## orthorhombic CsK2Ni2O4 (Cmcm, no. 63)
DFT (r2SCAN) results
maximum atom-resolved spin moment: 0.440 Bohr magnetons

## cubic YB6 (Pm-3m, no. 221)
DFT (PBEsol) results
lattice parameter a: 4.076 angstrom
mass density: 3.772 g cm⁻³
average nearest-neighbor distance ⟨d_NN⟩: 1.816 angstrom
experimental value: a = 4.08 Å (CaB6 type), density 3.72 g/cm³ (cubic)

## TaNbC (P3m1), +3% biaxial strain in the (10-10) plane
DFT (r2SCAN) results
atomic volume: 14.5 Å3/atom

## cubic MgZn4O8 (F-43m, no. 216), fixed MgMn4O8 cell
DFT (PBE) results
remark: doubtful
average DOS within approximately ±0.4 eV of the Fermi level: 1.133 states/eV per atom

## tetragonal KLaHf2O6 (P4/mmm, no. 123)
vdW-DF results
remark: doubtful
direction-averaged hole mass m_h (harmonic mean): 1.637 m0

## monoclinic CaZn3O4 (Cm, no. 8)
DFT (PBEsol) results
atomic volume: 13.0 Å3/atom

## β-H2NiO2, at 1 GPa
rSCAN results
maximum atom-resolved spin moment: 1.658 Bohr magnetons
experimental value: H2NiO2 (beta, brucite type, P-3m1) at ambient pressure: ordered moment 2 μB (powder, for Ni, neutron diffraction)

## orthorhombic AgCuHgI4 (P222, no. 16)
PBE0 results
calculated smallest direct gap: 1.680 eV

## cubic Cs2TlBiCl6 (Fm-3m, no. 225)
DFT (PBE) results
heat of formation: -1.48 eV/atom

## hexagonal ZrNi6Ge3Si3 (P-6m2, no. 187)
PET-OMat-S (machine-learned potential) results
remark: without LO-TO splitting
highest phonon wavenumber at q = 0 (without LO–TO splitting): 432 1/cm

## trigonal Cs4RhCuC4 (P-3m1, no. 164)
DFT (PBEsol) results
remark: doubtful
average electron effective mass: 0.52 m0

## ZnGeBr6, sheet
DFT (LDA) results
calculated VBM–CBM gap: 1.42 eV